Within Stillinger-Weber (force field), Cd2Zn3S3Se2 in No. 160 is found to have an atomic volume of 22.9 A^3/atom.
Within PET-MAD-S 1.6 (machine-learned potential), CsKCl2 in P4/mmm is found to have an atomic volume of 31.8 A^3/atom.
Bi2InSbTe6 in Pm was studied in PET-OMat-S+D3(BJ) (machine-learned potential), where its atomic volume equals 32.1 A^3/atom.
In the lab, Li2SO4 (P21/c) shows a volume of 11.70 Å³/atom (diffraction). β-Li2SO4 was studied in PBE+D3(BJ), where its atomic volume equals 11.7 A^3/atom.
Experimentally, AuIn2 (Fm-3m) has a volume of 22.91 Å³/atom (diffraction). blue gold (AuIn2) was studied in GGA-PBEsol, where its atomic volume equals 23.3 A^3/atom.
In the lab, GaAs (F-43m) shows a volume of 22.59 Å³/atom (diffraction). Within Tersoff (force field), wurtzite GaAs in P63mc is found to have an atomic volume of 22.6 A^3/atom.
YSc3In2P2N4 in No. 12 was studied in GGA-PBEsol, where its atomic volume equals 14.9 A^3/atom.
InGa2Al3Sb6 in No. 5 was studied in PET-OMAD-S+D3(BJ) (machine-learned potential), where its atomic volume equals 28.7 A^3/atom.